Calculated properties

We ran HSE06+D3 on C2H7ClN4O4S (space group P-1) and found that its calculated minimum direct band gap is 4.574 eV. When Pb4Cd2TeSSe4 (space group C2) is calculated with GW (G0W0@r2SCAN), the calculated minimum direct band gap is 0.991 eV. We ran HSE06 on YScInN3 (space group Imm2) (+0.75% uniaxial deformation along [001]) and found that its calculated minimum direct band gap is 2.656 eV. As measured, unstrained CdGeAs2 (chalcopyrite, I-42d) has a band gap of 0.53 eV (298 K). When CdGeAs2 (space group I-42d) (on the lattice of CdGeP2) is calculated with HSE06, the calculated minimum direct band gap is 1.249 eV. We ran LDA (VWN) on LaNa3Se3 (space group R-3) and found that its calculated minimum direct band gap is 2.416 eV. When Cu2CdSiSSe3 (space group Cm) is calculated with TASK, the calculated minimum direct band gap is 1.533 eV. In the lab, C2HgN2O2 (Cmce) at ambient pressure shows an optical gap of 4.4 eV (optical measurement). We ran HSE06+D3 on C2HgN2O2 (space group Cmce) (at 1.5 GPa) and found that its calculated minimum direct band gap is 5.025 eV. When AuBiO2 (space group P21/m) is calculated with DD-r2SCANH, the calculated minimum direct band gap is 2.649 eV. When SrPbW2S8 (space group I-4) is calculated with GW (G0W0@r2SCAN), the calculated minimum direct band gap is 2.225 eV. When carbon diselenide (space group P4_2/mnm) (at 0.5 GPa) is calculated with TM, the calculated minimum direct band gap is 2.124 eV. We ran HSE06 on CaSnCl6 (space group R-3) and found that its calculated minimum direct band gap is 4.341 eV, its GH is 11.94 GPa, its Hill-averaged Young's modulus is 29.22 GPa, its elastic tensor component C11 is 29.89 GPa, its elastic tensor component C12 is 4.56 GPa and its elastic tensor component C13 is 14.21 GPa. When anti-K2NiF4-type Ca4Bi2O (biaxially strained by +3% in the (100) plane) is calculated with HSE06, the calculated minimum direct band gap is 1.530 eV, the elastic strain energy is 13.90 meV atom⁻¹ and the mean biaxial stress (tension positive) is 2.759 GPa. Measurements on unstrained SrPbO3 (Pnma) find a band gap of 1.76 eV (optical). We ran HSE06 on strontium metaplumbate (space group R-3c) (keeping the SrTiO3 lattice) and found that its calculated minimum direct band gap is 2.664 eV. When MgZn3Se2Te2 (space group Cmm2) is calculated with GW (G0W0@HSE06), the calculated minimum direct band gap is 2.548 eV. When W2HfS5Te (space group Cm) is calculated with r2SCAN+rVV10, the calculated minimum direct band gap is 0.523 eV. When MgAg2SnSe4 (space group I-42m) (ε_biax = +1.5% in the (110) plane, all other strains zero) is calculated with HSE06, the calculated minimum direct band gap is 1.026 eV, the elastic strain energy is 3.908 meV atom⁻¹ and the mean biaxial stress (tension positive) is 1.484 GPa.